Simulation summary

Crystal & Symmetry & System & Theory & Remark & Result & lab value \\
\hline
Ta$_{4}$CoAl$_{3}$ & Cm & - & HISS & - & computed band gap 0.00 eV & - \\
CuPo & F-43m & - & RPA@r2SCAN & - & formation energy 0.14 eV/atom & - \\
C$_{16}$H$_{16}$N$_{2}$S$_{4}$ & P-1 & - & HISS & - & computed band gap 3.30 eV & - \\
Mg$_{2}$Sn$_{4}$Se$_{5}$Te & P3m1 & - & r²SCAN & - & volume 26.2 Å³/atom & - \\
InAlN2 & Pmc21 & - & GGA-PBEsol & - & computed smallest direct gap 1.336 eV & Al0.5In0.5N (alloy, wurtzite, P63mc): optical gap = 2.56 eV (film, sputtered on sapphire, degenerate n-type 10^20-10^21 cm-3, Burstein-Moss shifted) \\
FeCoPdMn & I-4m2 & on the lattice of FePtPdMn & GGA-PBEsol & - & net magnetic moment 0.09 μB/atom & - \\
CsBS$_{2}$ & Immm & - & r²SCAN & - & density 3.269 g/cm³; mean distance to the nearest neighbour 2.312 Å; lattice constant a 5.222 Å; lattice constant b 7.069 Å; lattice constant c 11.44 Å; mean distance from the B site to its 4 nearest neighbours 1.938 Å & - \\
Ag2CdHg3Ga2S8 & P1 & at 8 GPa & GGA-PBEsol & - & volume 19.9 Å³/atom & - \\
AlB2-type ZrB2 & P6/mmm & +2% uniaxial strain along [0001] & r²SCAN & - & density of states within about 0.2 eV of the Fermi level 0.099 states/eV per atom; energy relative to the unstrained cell 4.908 meV/atom; uniaxial stress, positive in tension 7.662 GPa & - \\
C4H20B4Cl2N2O6 & P-1 & +1.6% uniaxial strain along [010] & GW (G0W0@r2SCAN) & - & computed smallest direct gap 7.215 eV & - \\
NiIn$_{5}$ & I4/mcm & (001) in-plane biaxial strain of +0.75% & r²SCAN & - & density of states within about 0.4 eV of the Fermi level 0.322 states/eV per atom; energy relative to the unstrained cell 0.524 meV/atom; mean in-plane stress, positive in tension 0.546 GPa & - \\
La$_{4}$O$_{3}$ & I4/mmm & (001) plane strained biaxially by +1%, remaining dimensions unchanged & SevenNet-0 (machine-learned potential) & - & energy relative to the unstrained cell 2.973 meV/atom; mean in-plane stress, positive in tension 2.332 GPa & - \\
Sr$_{2}$ZrTiO$_{6}$ & P4/mmm & constrained to the Ba$_{2}$ZrTiO$_{6}$ lattice & GW (G0W0@r2SCAN) & - & computed smallest direct gap 3.852 eV; median energy of the optical transitions 8.894 eV & - \\
Ba$_{2}$BiTaO$_{6}$ & R-3 & at 3 GPa & GGA-PBEsol & - & change in volume -2.119 % & - \\
GdVO4 & I41/amd & +1% uniaxial strain along [110] & GGA-PBEsol & - & net magnetic moment 1.17 μB/atom & - \\
CrPt & Pmma & (001) in-plane biaxial strain of -2% & r²SCAN & - & longest distance from Pt to its first shell of neighbours 2.776 Å; strain normal to the (001) plane 1.369 % & - \\
Zn2Hf7O16 & R-3 & - & r²SCAN & - & mean electron effective mass 0.53 m_e & - \\
TiCrIrZn & F-43m & - & GGA-PBEsol & - & bulk modulus 195 GPa & - \\
Rb$_{2}$TaBr$_{6}$ & Fm-3m & constrained to the Cs$_{2}$TaBr$_{6}$ lattice & GGA-PBEsol & - & density of states within about 0.2 eV of the Fermi level 0.993 states/eV per atom; shear modulus (Hill average) 5.21 GPa; Young's modulus (Hill average) 13.00 GPa; elastic constant C11 13.78 GPa; elastic constant C12 6.00 GPa; elastic constant C44 6.34 GPa & - \\
Ti$_{2}$WMoC$_{4}$ & C2/m & - & HSE & - & computed band gap 0.00 eV & - \\
Mg$_{4}$CuO$_{5}$ & Immm & - & MGGAC & doubtful: the average over energy may be far from the value at the Fermi level itself, and can even change the other way & density of states within about 0.2 eV of the Fermi level 0.267 states/eV per atom & - \\
brannerite-type ZnV$_{2}$O$_{6}$ & C2/m & (010) in-plane biaxial strain of -3% & r²SCAN & - & volume 10.5 Å³/atom & unstrained ZnV2O6 (C2): volume = 11.07 Å³/atom (diffraction) \\
NaCuSe & P6$_{3}$/mmc & - & LDA & - & elastic constant C44 15.75 GPa; Poisson's ratio (Hill average) 0.281; longitudinal speed of sound in a polycrystal 4.143 km/s; transverse speed of sound in a polycrystal 2.286 km/s; elastic Debye temperature 285.3 K & - \\
CsCl-type SnTe & - & - & optPBE-vdW & - & density of states within about 0.2 eV of the Fermi level 0.703 states/eV per atom; mean Fermi velocity 6.668 10⁵ m/s & - \\
PtCo$_{2}$Ni$_{9}$ & P4/mmm & at 4 GPa & MS-B86bl & - & volume 10.8 Å³/atom & - \\
Pt$_{4}$CoAl$_{5}$ & P4/mmm & - & GGA-PBEsol & - & bulk modulus 197 GPa & - \\
ScPt$_{6}$Cd & P4/mmm & - & GGA-PBEsol & - & formation energy -0.64 eV/atom & - \\
In$_{3}$GaTa$_{4}$O$_{16}$ & C2 & - & HSE & - & formation energy -2.49 eV/atom & - \\
Zr$_{8}$OsRu & P-1 & -1.6% [001] uniaxial strain & HSE & - & computed band gap 0.00 eV & - \\
CaLaSe$_{2}$ & P4/mmm & (001) in-plane biaxial strain of -0.75% & HSE & - & computed band gap 0.00 eV & - \\
N & P63/mmc & -1% biaxial strain in the (0001) plane & r2SCAN+D3(BJ) & - & energy relative to the unstrained cell 0.808 meV/atom; mean in-plane stress, positive in tension -0.090 GPa & - \\
Ti$_{6}$InSn & Pmm2 & - & GGA-PBEsol & - & computed band gap 0.00 eV & - \\